DFT results

Compound, Symmetry, Case, Theory, Result, lab value
Mo4Ni3, Cmmm, -, N12, DOS near EF (about ±0.4 eV) 1.163 states/eV per atom, -
AgAlS2, P3m1, "substitutional Co on the Ag site, doped with 25% cobalt", DD-RSH-CAM, theoretical largest spacing between adjacent energy levels near the Fermi level 2.089 eV; theoretical E_gap (HOMO-LUMO) 2.089 eV; net μ_spin per cell 2 μ_B; maximum atom-resolved spin moment 1.990 μ_B, "undoped AgAlS2 (I-42d): band gap = 3.13 eV (single crystal, room-temperature gap)"